| compound | symmetry | system | theory | V/N [Å3/atom] | experimental value |
|---|---|---|---|---|---|
| TiC | P3m1 | - | SevenNet-l3i5 (machine-learned potential) | 11 | TiC (Fm-3m): volume = 10.13 Å³/atom (diffraction) |
| beta-gallium selenide | P6_3/mmc | under biaxial strain of -1.2% in the (0001) plane | PBE+D3(BJ) | 24 | unstrained GaSe (P63/mmc): volume = 24.13 Å³/atom (diffraction) |